Computed values

r2SCAN meta-GGA gives AgInS2 in Fdd2 a volume of 25 Å³ per atom. As measured, AgInS2 (R-3m) has a volume of 19.76 Å³/atom (diffraction).